Calculated properties

- CoIr3 (Pm-3m): r²SCAN heat of formation 0.0 eV/atom
- Ir$_3$LaGe$_2$ (P6/mmm): r2SCAN+rVV10 heat of formation -0.7 eV/atom
- YGaN2 (Pmc21): r²SCAN heat of formation -1.1 eV/atom
- W$_8$ZnBa$_7$O$_{32}$ (P1): r²SCAN heat of formation -2.8 eV/atom
- Sc$_2$MnO$_4$ (Fd$\bar{3}$m): HSE heat of formation -3.2 eV/atom
- alpha-Ga4GeO8 (C2/m): HSE heat of formation -1.9 eV/atom
- MoAl$_8$Ca$_3$O$_{16}$ (P1): r²SCAN heat of formation -3.1 eV/atom
- BiY$_3$Te$_2$ (Immm): r²SCAN heat of formation -1.4 eV/atom
- Li2TeO4 (P4122): r²SCAN heat of formation -1.7 eV/atom
- In$_2$IrLa (Cmcm): r²SCAN heat of formation -0.7 eV/atom
- SnTa$_8$ (I4/mmm): r²SCAN heat of formation 0.0 eV/atom
- Mg$_{32}$C$_{15}$Sb (Im$\bar{3}$m): r2SCANh heat of formation 0.2 eV/atom
- olivine-type magnesium thioaluminate: r²SCAN heat of formation -1.4 eV/atom
- GaCu$_2$BSe$_4$ (I$\bar{4}$): r2SCAN+rVV10 heat of formation -0.4 eV/atom
- Cu$_3$GeO$_4$ (Cmcm): r2SCAN+rVV10 heat of formation -1.0 eV/atom
- beta-CsBiS2 (P21/c): r2SCAN+rVV10 heat of formation -0.9 eV/atom
- beta-germanium(IV) selenide (P2$_1$/c): HSE06+D3 heat of formation -0.3 eV/atom; vs experimental value: formation enthalpy -102 kJ/mol (by combustion calorimetry in fluorine)
- MoZrO$_4$ (I4$_1$/amd): vdW-DF-cx heat of formation -2.6 eV/atom
- Sc5Se7 (P-1): r2SCAN+rVV10 heat of formation -2.0 eV/atom
- BiErO$_3$ (Ibca): r²SCAN heat of formation -2.5 eV/atom
- La$_6$Ge$_2$SbTe$_3$ (C2/m): r2SCAN+rVV10 heat of formation -1.6 eV/atom
- RuYB$_2$ (Pnma): r²SCAN heat of formation -0.6 eV/atom
- SnAu$_2$Se$_3$ (Cc): r2SCAN+rVV10 heat of formation -0.1 eV/atom
- Cd$_2$OTe (I$\bar{4}$2d): HSE heat of formation -0.7 eV/atom
- Bi4O4Se3 (Amm2): r2SCAN+rVV10 heat of formation -1.0 eV/atom
- Ti2NbAl (Cmcm): r²SCAN heat of formation -0.3 eV/atom
- GaMg$_2$Li (Fm$\bar{3}$m): r²SCAN heat of formation -0.2 eV/atom
- In$_3$ZnLa (I4mm): r2SCAN+rVV10 heat of formation -0.5 eV/atom
- VTiSiC (P$\bar{6}$m2): r²SCAN heat of formation -0.7 eV/atom
- Zn$_2$GeSe$_4$ (I$\bar{4}$2m): r2SCAN+rVV10 heat of formation -0.6 eV/atom
- Cu$_2$Si (P$\bar{6}$2m): r²SCAN heat of formation 0.0 eV/atom
- Sn$_7$TiO$_{16}$ (Immm), no spin: r2SCANh heat of formation -2.0 eV/atom